DFT results

Within PBEsol, the aluminum niobium carbide Al₃Nb₃C₄ [P3m1] (at 5 GPa) is found to have a mean atomic volume of 12 A^3/atom.
Experiment gives FeSn2 (I4/mcm) an ordered moment of 1.7 μB (for Fe, 5 K, magnetic structure in MAGNDATA). the Fe-Sn compound FeSn₂ [Fmmm] was studied in PW91, where its electronic density of states near the Fermi level (within about 0.4 eV) equals 0.537 states/eV per atom and its maximum spin magnetic moment on a single atom equals 2.046 μ_B.